Computed values

crystal & space group & system & functional & result & observed \\
\hline
vacancy-ordered double perovskite Cs2SnCl6 & - & biaxial ε∥ = +1%, (001) plane & GW (G0W0@PBE) & calculated minimum direct band gap 5.247 eV & unstrained Cs2SnCl6 (cubic vacancy-ordered double perovskite, Fm-3m): optical gap = 3.97 eV (powder, UV-visible reflectance/absorption) \\
otavite (CdCO3) & R-3c & - & PBE & effective mass of electrons 0.57 m0 & - \\
zinc-blende CdS & F-43m & -2.25% biaxial strain in the (111) plane & PBEsol & calculated E_gap 0.9 eV & unstrained CdS (cubic, F-43m): band gap = 2.41 eV \\
TiSi3C4 & P-4m2 & +1% biaxial strain in the (001) plane & PBEsol & directionally averaged hole effective mass (harmonic mean) 0.670 m0; GH 98.63 GPa; Young's modulus E in the Hill approximation 253.4 GPa; C11 411.5 GPa; C12 41.78 GPa & - \\